Simulation summary

According to PET-MAD-S 1.6 (machine-learned potential), tetragonal MgZn2O3 (space group I4/mmm) (+0.8% equibiaxial strain in (001)) has a lattice thermal conductivity at room temperature, averaged over x, y and z of 11.90 W m-1 K-1, a phonon thermal conductivity perpendicular to the c-axis at room temperature of 12.74 W m-1 K-1 and an average lattice thermal conductivity of the isotopically pure crystal at room temperature of 12.06 W m-1 K-1. According to LDA, cubic CoGaGe (space group F-43m) has an atomic volume of 14.1 Å^3/atom. According to rVV10, cubic TiTaMo2 (space group F-43m) has an atomic volume of 16.7 Å^3/atom. At the PBEsol level, monoclinic Be2Si2As3P (space group C2) shows an average electron effective mass of 0.35 m_0. According to AM05, chalcopyrite AgAlS2 has an atomic volume of 20.8 Å^3/atom. In the lab, it shows a volume of 20.80 Å³/atom (diffraction). At the PBEsol level, orthorhombic La2RuCuZn4 (space group Amm2) (remark: without LO-TO splitting) shows a maximum zone-center phonon frequency (no LO-TO splitting) of 196 cm^-1. According to r2SCAN+D4, hexagonal Cd2ZnS3 (space group P6_3mc) has an atomic volume of 23.1 Å^3/atom. At the r2SCAN level, B20 RuGe (-0.5% [110] uniaxial strain) shows an atomic volume of 14.3 Å^3/atom. According to r2SCAN, spinel CdIn2O4 (space group Fd-3m) (-2% biaxial strain in the (110) plane) has a mass density of 7.064 g/cm^3, a mean nearest-neighbor separation of 2.168 angstrom, a shortest O–neighbor distance in the first coordination shell of 2.163 angstrom, a longest O bond length in the first coordination shell of 2.190 angstrom and an out-of-plane strain normal to (110) of 2.083 %. In experiments on unstrained CdIn2O4 (spinel, Fd-3m), the density is 6.92 g/cm³ (powder). At the HSEsol level, hexagonal LiSr2AgAs2 (space group P-6m2) shows a calculated lowest direct bandgap of 0.885 eV. According to Stillinger-Weber (force field), trigonal Cd5Hg3S8 (space group P3m1) (-2% equibiaxial strain in (0001)) has an atomic volume of 24.3 Å^3/atom. According to DD-r2SCANH, orthorhombic Ba2SrO3 (space group Immm) has a calculated lowest direct bandgap of 4.430 eV. According to AM05, orthorhombic Cu2ZnSiS4 (space group Pmn2_1) (+0.75% [001] uniaxial strain) has an atomic volume of 17.8 Å^3/atom. Experiment gives unstrained Cu2ZnSiS4 (Pmn21) a volume of 18.26 Å³/atom (296 K, diffraction). According to r2SCAN-L, orthorhombic BaZnInGa2 (space group Imm2) has a density of states within about 0.2 eV of the Fermi energy of 0.369 states/eV per atom. According to HSE06, tetragonal TaVCu6Zn4 (space group I4/mmm) (at p = 5 GPa) has a density of states within about 0.4 eV of the Fermi energy of 0.343 states/eV per atom. At the HSE06 level, rhombohedral Hf3Nb3Au2 (space group R32) shows a bulk modulus B_0 of 163 GPa. According to r2SCAN, tetragonal Sr2MgCrO6 (space group I4/m) has a Voigt–Reuss–Hill shear modulus of 76.94 GPa, a Young's modulus E in the Hill approximation of 196.6 GPa, a ν_VRH of 0.278, a longitudinal wave speed c_L in a polycrystal of 7.053 km s⁻¹ and a polycrystalline shear wave velocity of 3.912 km s⁻¹. At the optB88-vdW level, WAlS4 (space group Cmmm) shows a density of states within about 0.2 eV of the Fermi energy of 0.598 states/eV per atom. According to PBEsol, cubic MgMn4Sn (space group F-43m) has a density of states within about 0.4 eV of the Fermi energy of 1.361 states/eV per atom. According to PBEsol, tetragonal InAl3Sb4 (space group I-42m) (+1% equibiaxial strain in (100)) (remark: doubtful) has a static k value of 14.8. According to r2SCAN, tetragonal Ta4CoSi (space group I422) (-1.6% [110] uniaxial strain) has an atomic volume of 15.6 Å^3/atom. At the PBEsol level, hexagonal TaNiCu (space group P-6m2) shows an atomic volume of 13.0 Å^3/atom. According to r2SCAN, Pt2Al3 (space group I4/mmm) (on the lattice of Co2Al3) (remark: without LO-TO splitting) has a maximum zone-center phonon frequency (no LO-TO splitting) of 455 cm^-1. According to PBEsol, orthorhombic La2TaNb3Co4 (space group C222) has a formation enthalpy of -0.05 eV/atom. According to r2SCAN, YCuIn (space group P-62m) has a formation enthalpy of -0.52 eV/atom. According to Tersoff (force field), 15R-SiC (space group R3m) (+0.8% uniaxial strain along [11-20]) has a lowest optical-branch frequency at the BZ center (negative for an imaginary mode) of 176.6 cm^-1. At the r2SCAN level, rhombohedral Ga3In2As4Sb (space group R3m) (remark: doubtful) shows a c-axis lattice thermal conductivity at room temperature of 6.941 W m-1 K-1. At the r2SCAN level, tetragonal Y2SiS (space group P4/mmm) shows an atomic volume of 23.2 Å^3/atom. At the HSE06 level, rhombohedral Cd8S6SeTe (space group R3m) (-2% [0001] uniaxial strain) shows a calculated band gap of 0.65 eV. At the r2SCAN level, MgCd2ZnSe4 (space group Pm) shows a cell length a of 6.911 angstrom, a b lattice parameter of 4.213 angstrom, a c lattice constant of 7.319 angstrom, a mass density of 4.912 g/cm^3, a mean nearest-neighbor separation of 2.539 angstrom and a ∠(a, c) of the conventional cell of 90.05 degrees. According to SCAN+rVV10, hexagonal WV2C2Si (space group P6_3/mmc) has an atomic volume of 10.9 Å^3/atom. At the r2SCAN+D3(BJ) level, NaInP2Se3S3 (space group P1) shows a formation enthalpy of -0.63 eV/atom.